Computed values

Compound & Symmetry & Case & Theory & Calculated band-gap energy [eV] & measured \\
\hline
Sb & P6$_{3}$/mmc & - & GGA-PBEsol & 0.00 & Sb (amorphous): band gap = 0.1 eV \\
CoPd$_{2}$ & Immm & spins parallel & LDA & 0.00 & - \\
GaNbO4 & P-1 & - & LC-ωPBE & 10.63 & - \\
PdPtZnTe$_{6}$ & P312 & on the lattice of PdPtNiTe6 & HSE & 0.00 & - \\
Hg$_{3}$GeO$_{4}$ & P1 & - & r²SCAN+D3(BJ) & 2.06 & - \\
MgCu$_{2}$SiSSe$_{3}$ & Cm & +0.8% biaxial strain in the (001) plane & HSE & 2.19 & - \\
La$_{2}$YScO$_{6}$ & P$\bar{6}$m2 & -3% uniaxial strain along [0001], other dimensions held & rSCAN & 2.10 & - \\
Rh$_{5}$Co & P$\bar{3}$m1 & -0.5% biaxial strain in the (0001) plane & HSE & 0.00 & - \\
Nb2Mo2CN3 & P3m1 & at 1.5 GPa & GGA-PBEsol & 0.00 & - \\
Y3Cu3SeS5 & P31m & - & r²SCAN+D3(BJ) & 1.65 & - \\
Ti$_{4}$Ni$_{2}$Si$_{3}$Ge & Amm2 & - & HSE & 0.00 & - \\
KTaO2 & P63/mmc & - & HSE & 1.95 & - \\
In$_{4}$Al$_{3}$As$_{4}$P$_{3}$ & R3m & - & r²SCAN & 0.93 & - \\
InAl$_{7}$N$_{2}$P$_{6}$ & Pmm2 & +1.2% uniaxial strain along [010] & r²SCAN & 0.00 & - \\
Ga$_{4}$Al$_{3}$P$_{2}$As$_{5}$ & R3m & - & GGA-PBEsol & 0.85 & - \\
HfZrZn2Ga4 & I4/mmm & +1% biaxial strain in the (110) plane & BLYP & 0.00 & - \\
C$_{10}$H$_{2}$Cl$_{2}$O$_{2}$S$_{2}$ & P2$_{1}$/c & at 2 GPa & MVS & 0.74 & - \\
MoSTe & P3m1 & - & LDA & 0.00 & - \\
ZrAg$_{3}$ & Pm$\bar{3}$m & - & r²SCAN+SOC & 0.00 & - \\
MnFe2In & P4/mmm & - & HSE & 0.00 & - \\
W4GaGeC2 & P-6m2 & - & AM05 & 0.00 & - \\
NbC & P$\bar{6}$m2 & - & HSE & 0.00 & NbC (Fm-3m): band gap = 0 eV (a metal, no gap) \\
Cs$_{4}$Ca$_{2}$Cl$_{4}$IBr$_{3}$ & Amm2 & +0.5% uniaxial strain along [010] & RS-DDH & 6.86 & - \\
Mg$_{2}$GeO$_{4}$ & Fd$\bar{3}$m & - & DD-RSH-CAM & 7.23 & Mg2GeO4 (spinel, Fd-3m): optical gap = 5.1 eV (film, spectroscopic ellipsometry) \\
Sr3SiO & Pnma & +2.4% biaxial strain in the (001) plane & HSE & 0.87 & unstrained Sr3SiO (Pnma): band gap = 0.84 eV (powder, diffuse reflectance) \\
MgGeO$_{3}$ & P4mm & - & rev-vdW-DF2 & 1.29 & MgGeO3 (Pbca): optical gap = 5.68 eV (polycrystal, 295 K, diffuse reflectance) \\
Zn$_{7}$PbSe$_{7}$Te & P3m1 & - & revPBE0 & 1.77 & - \\
Fe$_{4}$Mn$_{3}$Ni & Pmmm & - & PBEsol+DMFT & 0.00 & - \\
Mn6Al2O & P-3m1 & - & HSE & 0.00 & - \\
BaSrCa4P2Bi2 & P4mm & P4mm order with 100% unlike pairs & HSEsol & 1.52 & - \\
ordered PuAs$_{0.75}$P$_{0.25}$ & Pm$\bar{3}$m & +1.5% biaxial strain in the (001) plane, other dimensions held & HSE & 0.00 & - \\
Sr$_{2}$In$_{6}$Sn & P$\bar{3}$m1 & - & MS-PBEl & 0.00 & - \\